{"formula": "Sr2O(CN2)", "sg": "Ibam", "xc": "rev-vdW-DF2", "mass density [g/cm3]": 3.94, "energy relative to competing phases [meV per atom]": 59}
{"formula": "BaPd2As2", "sg": "P4/mmm", "xc": "r2SCAN+rVV10, with independent particles", "thin-film extinction coefficient (k) at λ = 193 nm": 1.59, "film n at 193 nm": 1.77, "thickness for OD 3 at 193 nm [nm]": 67}
{"formula": "Sr3Ga4O9", "sg": "Cmm2", "xc": "r2SCAN0", "average volume per atom [A^3/atom]": 14.3}
{"formula": "Al1 Ga2 N3", "sg": "Imm2", "xc": "DD-r2SCANH with spin-orbit coupling", "computed band gap [eV]": 4.42, "measured": "Al1 Ga2 N3 (alloy, P63mc): band gap = 4.09 eV (film, photoluminescence peak)"}
{"formula": "Be2 Te3 Zn1", "sg": "Cc", "xc": "DFT (r2SCAN)", "κL along the highest-κ direction at room temperature (r2SCAN, BTE) [W/(m K)]": 18.68}
{"formula": "Ga1 N5 Sr6", "sg": "P63/mcm", "xc": "r2SCAN+rVV10", "average volume per atom [A^3/atom]": 20.6, "measured": "volume = 20.85 Å³/atom (173 K, diffraction)"}
{"formula": "Fe3 Si2 Zr1", "sg": "C2/m", "case": "no spin", "xc": "DFT (r2SCAN)", "mass density [g/cm3]": 6.78, "cohesion energy [eV per atom]": 5.08, "electronic DOS g(EF) [per eV per atom]": 1.096}
{"formula": "K2SnO3", "sg": "Pnma", "xc": "r2SCAN+rVV10", "incompressibility [GPa]": 55}